Calculated properties

When rhombohedral ordered Sb₂Te₁.₅S₁.₅ (R3m) is calculated with r2SCAN+D4, the E_f is -0.19 eV atom⁻¹. When orthorhombic CoFeMg (Imma) (double counting: fixed, bands: r2scan, kelvin: 600, wavelength: 5000) is calculated with r2SCAN+DMFT at 600 K with a fixed double counting, the paramagnetic gap from the DMFT optics calculation is 0.0 eV, the R(5000 nm) from DMFT is 86 %, the α_DMFT(λ = 5000 nm) is 32.5 per μm, the DMFT optical conductivity integrated up to 0.5 eV, normalized to the band-structure value is 97 %, the DMFT solar absorptance of a flat surface is 34.7 % and the light transmittance τv (metal film, thickness 10 nm, DMFT) is 25 %. When monoclinic AgCuTe₃Ti (C2/m) is calculated with r2SCAN, the bulk modulus K is 41 GPa. When cubic AlNbPd₂ (Fm-3m) is calculated with r2SCAN, the E_f is -0.49 eV atom⁻¹. We ran r2SCAN on monoclinic MnRhSb₆ (C2/m) and found that its bulk modulus K is 63 GPa. When monoclinic O₈Te₃Zn₂ (C2/c) is calculated with Boltzmann equation in r2SCAN, the coherence fraction κC/(κP + κC) at 300 K from r2SCAN BTE calculations is 24.62 %, the max/min LTC anisotropy at 300 K (DFT-r2SCAN + BTE) is 1.50, the r2SCAN BTE phonon thermal conductivity κph in the direction of poorest heat conduction at 300 K is 1.51 W m-1 K-1, the mean fractional phonon linewidth ⟨Γ/ω⟩ at T = 300 K from r²SCAN is 3.7 % and the isotropic average of the lattice thermal conductivity at 300 K at the r2SCAN level is 1.8 W m-1 K-1. As measured, K2Te2Zn (Ibam) has a band gap of 3.0 eV (powder, optical). We ran G0W0 with spin-orbit coupling on orthorhombic K₂Te₂Zn (Ibam) and found that its theoretical E_gap is 3.38 eV. We ran HSE06 with spin-orbit coupling where it matters, over all directions on orthorhombic AgBaTe₃Y (Cmcm) and found that its effective mass of electrons is 0.54 m_e.